Computed values

1. Ga4SeS3 (P3m1), -1.6% biaxial strain in the (0001) plane: PBE+D3(BJ) average volume per atom 21.7 Å³ per atom
2. TaVSe5 (I4mm): rev-vdW-DF2 average volume per atom 37.1 Å³ per atom
3. cubic dirubidium hexafluoromanganate: DFT (r2SCAN) average volume per atom 16.8 Å³ per atom [experiment: volume = 16.64 Å³/atom (diffraction)]
4. hetaerolite (zinc manganese oxide): PET-OMat-S (machine-learned potential) (remark: not the ground state) average volume per atom 11.3 Å³ per atom [experiment: volume = 10.80 Å³/atom (diffraction)]
5. SnGa (Pm-3m): DFT-PBE average volume per atom 23.7 Å³ per atom
6. WTa2HfC4 (R3m), -3% isotropic strain within the (0001) plane: MACE-MPA-0 (machine-learned potential) average volume per atom 10.9 Å³ per atom
7. wurtzite InAs (P63mc), -4.5% biaxial strain in the (0001) plane: revPBE average volume per atom 28.1 Å³ per atom [experiment: unstrained InAs (F-43m): volume = 27.79 Å³/atom (diffraction)]
8. SnCdSSe (R3m): DFT-PBEsol average volume per atom 23.0 Å³ per atom
9. SnZrHf2O8 (Pmm2): DFT-PBEsol average volume per atom 11.2 Å³ per atom
10. ordered W0.625Mo0.375 (R32): AM05 average volume per atom 15.8 Å³ per atom
11. Ga3PAs2 (Cc), +1.5% isotropic strain within the (010) plane: DFT (LDA) average volume per atom 22.0 Å³ per atom
12. hcp Pt (P63/mmc): DFT-PBE average volume per atom 15.8 Å³ per atom [experiment: Pt (Fm-3m): volume = 15.08 Å³/atom (diffraction)]
13. Sn4Te3Se (R3m): PET-OMat-S (machine-learned potential) average volume per atom 32.5 Å³ per atom
14. perovskite-type Mn4C: optB86b-vdW (remark: doubtful) average volume per atom 10.6 Å³ per atom
15. NbSi6C5Ge2 (R3m): PET-OMAD-S (machine-learned potential) average volume per atom 13.3 Å³ per atom
16. gamma-germanium(IV) nitride (Fd-3m): PET-OMAD-S (machine-learned potential) average volume per atom 9.9 Å³ per atom